Computed values

compound  symmetry  experimental value  functional  remark  calculated band gap [eV]
Al2CuAgTe4  I-42m, no. 121  -  HSE06+D3  -  1.65
AgLiF6  P-31c, no. 163  -  DD-RSH-CAM with spin-orbit coupling  -  6.47
KGeSiH  P3m1, no. 156  -  HSE06 hybrid DFT  -  2.21
lithium selenate  I-42d, no. 122  -  GW (G0W0@r2SCAN)  -  7.81
ZnSnS3  Cmc21  -  HSE06 hybrid DFT  -  1.05
Rh4AcKAs4  Cmmm, no. 65  -  HSE06 hybrid DFT  -  0.00
cubic spinel zinc germanate  Fd-3m, no. 227  Zn2GeO4 (R-3): band gap = 4.68 eV  r2SCAN meta-GGA  -  2.21
Al2PbTe4  I-42m, no. 121  -  HSE06+D3  -  1.34
AlGaO3  Pna21, no. 33  AlGaO3 (alloy, R-3c): band gap = 6.45 eV (film, XPS energy-loss onset)  HSE06 hybrid DFT  -  5.27
Ga4NiHo  Cmcm, no. 63  -  r2SCAN meta-GGA  4f levels left out  0.00
Y2Ni2Pb  Cmmm  -  r2SCAN+rVV10  -  0.00
AlTlO2  R32, no. 155  -  HSE06 hybrid DFT  -  3.47
Ca3AsBr3  Pm-3m  -  HSE06 hybrid DFT  -  2.49
AlZn2CuS4  Pnma, no. 62  -  HSE06 hybrid DFT  -  3.21
InScBaSe4  Pnma, no. 62  -  HSE06 hybrid DFT  -  2.14
MgLi2O2  P-3m1, no. 164  -  BEEF-vdW  -  4.92
La2PBr2  R-3m, no. 166  -  vdW-DF3-opt2  -  0.00
Na4MgGe2Se6  C2  band gap = 2.53 eV (UV-vis-NIR diffuse reflectance)  DD-RSH-CAM with spin-orbit coupling  -  3.64
beryllium hydroxide  Aea2, no. 41  -  HSE06 hybrid DFT  -  7.61
Cs4Li3F7  P321  -  DD-r2SCANH with spin-orbit coupling  -  10.05
ZnPb2TeO6  R-3, no. 148  -  HSE06 hybrid DFT  -  2.82
Cs2Cl  R-3m, no. 166  -  vdW-DF-cx  -  0.00
Nd3N2SeBr  Pnma, no. 62  -  HSE06 hybrid DFT  4f levels left out  1.85
WTh3N6  P1, no. 1  -  r2SCAN meta-GGA  -  1.58
CdBiSbO6  P312, no. 149  -  HSE06 hybrid DFT  -  2.21
Ca3Ag2K2Br10  C2/m, no. 12  -  r2SCAN+rVV10  -  3.35
InYF6  Amm2, no. 38  -  r2SCAN+rVV10  -  4.98
SnHgTl2S4  I-42m, no. 121  -  r2SCAN+rVV10  -  1.22
TaAsSeS  R-3m  -  r2SCAN meta-GGA  -  0.00
Cd(OH)2  P-3m1  Cd(OH)2 (P-3m1): band gap = 4.45 eV (nanostructure, 40 nm, optical absorption)  HSE06 hybrid DFT  -  3.43
U3Fe2Si7  Cmmm  -  r2SCAN meta-GGA  -  0.00
ordered Sr0.25Ca0.75O  Cmmm, no. 65  -  r2SCAN meta-GGA  -  3.98